Calculated properties

crystal	space group	functional	result	measured
hexagonal Hf2Ge	P-62m	r2SCAN meta-GGA	theoretical band-gap energy 0.00 eV	Hf2Ge (I4/mcm): band gap 0 eV (metallic, no gap)
monoclinic YSb3S6 (001)	P21/m	r²SCAN+rVV10	surface energy γ 0.27 J/m^2	-
orthorhombic ZrSnO4	Cmmm	r²SCAN+rVV10	cell volume per atom 12.4 Å³/atom	-
wolframite-type FeVO4	P2/c	HSE06 hybrid DFT	theoretical smallest direct band-gap energy E_g,dir 3.12 eV; ρ 4.81 g cm⁻³; energy above the convex hull of competing phases 95 meV atom⁻¹	FeVO4 (P-1): optical gap 2.1 eV, density 3.6 g/cm³